When SnScGeSbSe5 (space group P3m1) is calculated with LDA, the calculated band gap is 0.49 eV.
When the (001) surface plane of GaCl2 (gallium chloride) (space group Pnna) (4.7 Å thick layer) is calculated with HSE06@PBE, the calculated band gap is 5.20 eV.
When the (110) surface plane of InP (indium phosphide) (4.2 Å thick layer) is calculated with PBE0@PBE, the calculated band gap is 3.18 eV. As measured, bulk InP (cubic (-43m), F-43m) has a band gap of 1.35 eV.
When the (100) surface plane of ordered Ga0.6Al0.4P0.8As0.2 (space group Imm2) (7.9 Å thick layer) is calculated with SCAN, the calculated band gap is 1.62 eV.
We ran PBE on the (100) surface plane of AgLi3Cl3Br (space group I4mm) (10.3 Å thick layer) and found that its calculated band gap is 2.69 eV.
When the (110) surface plane of InSb (indium antimonide) (14.1 Å thick layer) is calculated with PBE, the calculated band gap is 0.40 eV. As measured, bulk InSb (sphalerite, F-43m) has a band gap of 0.18 eV (at Γ).
We ran rVV10 on HfO2 (hafnium oxide) (space group Pca21) and found that its calculated band gap is 4.38 eV. In the lab, HfO2 (monoclinic, P21/c) shows a band gap of 5.7 eV.
We ran PBEsol on the (110) surface of CdSiBi2 (space group I-42d) (11.5 Å film) (remark: doubtful: the gap is so narrow that the bands may be crossed or inverted) and found that its calculated band gap is 0.10 eV.
When a two-dimensional (2D) nanosheet of ordered In0.5Ga0.5Se (space group R3m) (2 layers thick) is calculated with HSE06@PBE, the calculated band gap is 1.64 eV.
We ran PBEsol+D3 on Mg3ZnCd2Te6 (magnesium zinc cadmium telluride) (space group Cm) and found that its calculated band gap is 1.39 eV.
When the (001) surface plane of Sc5N4P (space group I4/m) (4.8 Å thick layer) is calculated with PBE, the calculated band gap is 0.55 eV.
When ordered AgMg1.5Zn0.5 (space group P63/mmc) is calculated with LDA, the calculated band gap is 0.00 eV.
When the (010) surface plane of Ba2Ge (barium germanide) (space group Pnma) (5.5 Å thick layer) is calculated with PBE, the calculated band gap is 0.00 eV.
When a two-dimensional (2D) nanosheet of BiTeI (space group P63mc) (4 layers thick) is calculated with r2SCAN+D4, the calculated band gap is 0.61 eV. In the lab, bulk BiTeI (P3m1) shows an optical gap of 0.46 eV (E parallel to c, possibly direct transition).
When SrGaAl2Si (strontium gallium aluminum silicide) (space group P-3m1) is calculated with PBE, the calculated band gap is 0.00 eV.
We ran SCAN on ordered Sr0.5Ca0.5Br2 (space group R-3m) and found that its calculated band gap is 4.62 eV.
We ran PBE on a sheet of 3R-MoSSe (space group R3m) (1 layer) and found that its calculated band gap is 1.65 eV. In the lab, MoSSe (P3m1) shows a band gap of 1.96 eV (film, 1 layer, 13 K, scanning tunnelling spectroscopy).
When ordered Nb0.5Ta0.5C (space group P4/mmm) is calculated with PBEsol, the calculated band gap is 0.00 eV.
When the (100) surface of Zr2Zn (space group I4/mmm) (8.2 Å film) is calculated with LDA, the calculated band gap is 0.00 eV.
We ran PBEsol on the (11-20) surface of Ga2AlAs3 (space group P3m1) (6.0 Å film) and found that its calculated band gap is 0.19 eV.
When the (11-20) surface plane of CoCu intermetallic (space group P-6m2) (3.7 Å thick layer) is calculated with WC, the calculated band gap is 0.00 eV.
We ran HSE06@PBE on tetragonal Na3PS4 (space group P-421c) and found that its calculated band gap is 3.34 eV. In the lab, it shows a band gap of 4.05 eV (powder, UV-vis diffuse reflectance).
When zinc-blende Si0.5Ge0.5 (space group F-43m) is calculated with HSE06@PBE, the calculated band gap is 1.14 eV. In experiments on Si0.5Ge0.5 (alloy, amorphous), the optical gap is 1.43 eV (film, hydrogenated a-Si,Ge:H, about 50 at.% Ge, magnetron sputtered, Tauc plot).
We ran HSE06@PBE on the (100) surface plane of ordered Ge0.25Si0.75 (space group C2/m) (19.0-Å-thick slab passivated with hydrogen) and found that its calculated band gap is 1.35 eV.
When ordered Hf1.5Zr1.5SiO8 (space group F222) is calculated with PBEsol, the calculated band gap is 3.85 eV.
When ordered In0.8Ga0.2As (space group Cm) is calculated with r²SCAN (remark: doubtful: the gap is so narrow that the bands may be crossed or inverted), the calculated band gap is 0.04 eV. In experiments on In0.8Ga0.2As (alloy, zinc blende, F-43m), the band gap is 0.55 eV (film, 77 K, photoluminescence).
We ran revPBE on the (10-10) surface plane of Ti3CN2 (space group P-3m1) (10.4 Å thick layer) and found that its calculated band gap is 0.00 eV.
We ran PBE on Ta6HgSn intermetallic (space group Pm-3) and found that its calculated band gap is 0.00 eV.
When the (010) surface plane of HfPdSi (hafnium palladium silicide) (space group Pnma) (5.8 Å thick layer) is calculated with HSE03, the calculated band gap is 0.00 eV.
When HfSSe (space group C2/m) is calculated with optB88-vdW, the calculated band gap is 0.77 eV.
When a two-dimensional (2D) nanosheet of ordered HfS1.5Se0.5 is calculated with WC, the calculated band gap is 0.97 eV.
When the (10-11) surface plane of ilmenite-type MgGeO3 (8.2 Å thick layer) is calculated with PBE0@PBE, the calculated band gap is 4.78 eV. Measurements on bulk MgGeO3 (Pbca) find an optical gap of 5.68 eV (polycrystal, 295 K, diffuse reflectance).